Calculated properties

SOGGA predicts that MgCdO2 (space group R3m) has a C33 of 208.4 GPa, a C44 of 21.59 GPa, a Poisson's ratio νH in the Hill approximation of 0.385, a longitudinal sound velocity vl (polycrystalline) of 5.374 km/s, a polycrystalline transverse sound velocity of 2.327 km/s and a ΘD (elastic) of 325.4 K. PET-MAD-S 1.6 (machine-learned potential) gives B₄N₂PAs (space group P3m1) ([112̄0]–[0001] shear strain: +0.75%) a strain-induced change in total energy of 0.147 meV per atom and a σ_shear of 0.895 GPa. PBEsol+SOC predicts that GdCo₂Si₂ (space group I4/mmm) has a calculated band-gap energy of 0.00 eV. HSE gives SnHg₂TeSSe (space group P2₁) (under 1 GPa pressure) a calculated band-gap energy of 0.62 eV. TM gives α-MgH₂ a V/N of 9.7 Å^3/atom. Experimentally, MgH2 (P42/mnm) has a volume of 10.27 Å³/atom (diffraction). LDA predicts that BeMg2ZnS4 (space group P-42m) has a harmonic average of the effective mass of holes over crystal directions of 0.604 m_e, a Voigt–Reuss–Hill shear modulus of 28.95 GPa, a VRH Young's modulus of 77.01 GPa, a highest zone-center phonon frequency of the computed cell of 504.9 cm^-1, a BeZn₃S₄–BeMg₃S₄ mixing energy (P4̄3m endmembers as reference) of 9.151 meV per atom and a Poisson's ratio νH in the Hill approximation of 0.330. r²SCAN predicts that SrCdO₂ (space group R3̄m) (remark: without LO-TO splitting) has a highest-frequency Γ mode without LO–TO splitting of 443 cm^-1. r²SCAN gives Cs₂KRbAu₂P₂ (space group Pm) (remark: doubtful) a static εr of 13.0. LDA gives ZrSn₂S₂Se₄ (space group P3m1) (uniaxial strain ∥ [0001]: +2.4%) a V/N of 23.7 Å^3/atom. GGA-PBEsol gives YInGa₂N₄ (space group I4̄) ((001) in-plane biaxial strain of -3.6%) a static εr of 12.2. PET-OMAD-S (machine-learned potential) predicts that YRhH₆ (space group R3̄m) has a Voigt–Reuss–Hill shear modulus of 66.68 GPa, a VRH Young's modulus of 160.2 GPa, a C11 of 229.4 GPa, a C12 of 47.06 GPa, a C13 of 26.54 GPa and a C33 of 161.9 GPa. r²SCAN predicts that Mg2Ge2PBi2As (space group C2) has a V/N of 28.1 Å^3/atom. GGA-PBEsol gives HfTi₂Cu₃ (space group P3̄m1) a polycrystalline transverse sound velocity of 1.948 km/s and a ΘD (elastic) of 266.5 K. GGA-PBEsol predicts that Sc₅Al₃N₈ (space group Pmmm) has a polycrystalline transverse sound velocity of 6.285 km/s and a ΘD (elastic) of 951.7 K. PET-OMat-S (machine-learned potential) gives LaAuSn (space group P6₃mc) ((0001) in-plane biaxial strain of +2%) a lowest zone-center optical phonon frequency (negative if imaginary) of 53.77 cm^-1. mTASK predicts that Li₃TaTe₄ (space group P4̄3m) has a harmonic average of the effective mass of holes over crystal directions of 1.343 m_e. SOGGA gives Ba₃MgO (space group Pm3̄m) ((001) in-plane biaxial strain of +2%) (remark: without LO-TO splitting) a highest-frequency Γ mode without LO–TO splitting of 159 cm^-1. GGA-PBEsol predicts that Y4CS3 (space group I4/mmm) has a V/N of 19.4 Å^3/atom. r2SCAN+rVV10 gives ZrTiSnTe₆ (space group P3m1) a calculated band-gap energy of 0.00 eV. GW (G0W0@r2SCAN) gives Co4S3OCl4 (space group P3m1) a calculated band-gap energy of 1.77 eV. mBEEF predicts that Zr₄AgGa (space group I422) (-2.4% strain along the [100] axis, no transverse cell relaxation) has a density of states within about 0.2 eV of the Fermi energy of 1.093 states/eV per atom. r²SCAN gives Ti₂NbCu₃ (space group P6̄m2) a (ρλ)_c of 8.512 10⁻¹⁶ Ω m². HSE03 predicts that α-Ti (space group P6₃/mmc) has a calculated band-gap energy of 0.00 eV. When it is measured, the band gap is 0 eV (a metal, no gap). r²SCAN gives BaCdB₂O₅ (space group C2) a ⟨dNN⟩ (Cd site, 4-fold coordination) of 2.175 Å. optB86b-vdW predicts that LaTaGe (space group P4/nmm) has a V/N of 23.1 Å^3/atom. PET-OMAD-S (machine-learned potential) predicts that SrBiBS4 (space group C2/m) has a V/N of 22.2 Å^3/atom. PET-OMAD-S+D3(BJ) (machine-learned potential) predicts that Cd₅Se₃Te₂ (space group Imm2) ((010) in-plane biaxial strain of -0.8%) has a lowest zone-center optical phonon frequency (negative if imaginary) of 26.01 cm^-1. rev-vdW-DF2 gives LaOsGe₃ (space group I4mm) a density of states within about 0.2 eV of the Fermi energy of 0.372 states/eV per atom. PET-MAD-S 1.6 (machine-learned potential) gives Y₄Au₃Cd (space group P4/mmm) (cell parameters taken from Y₄Au₃Zn) a lowest zone-center optical phonon frequency (negative if imaginary) of 39.82 cm^-1. r²SCAN predicts that KAgH₃ (space group I4/mmm) has a V/N of 13.5 Å^3/atom. r2SCAN+D3(BJ) predicts that montroydite (HgO) (space group Pnma) ([100]–[001] shear strain: +3.38%) has a strain-induced change in total energy of 0.650 meV per atom and a σ_shear of 0.380 GPa. HSE predicts that SrRuSn₃ (space group I4mm) has a density of states within about 0.2 eV of the Fermi energy of 0.602 states/eV per atom.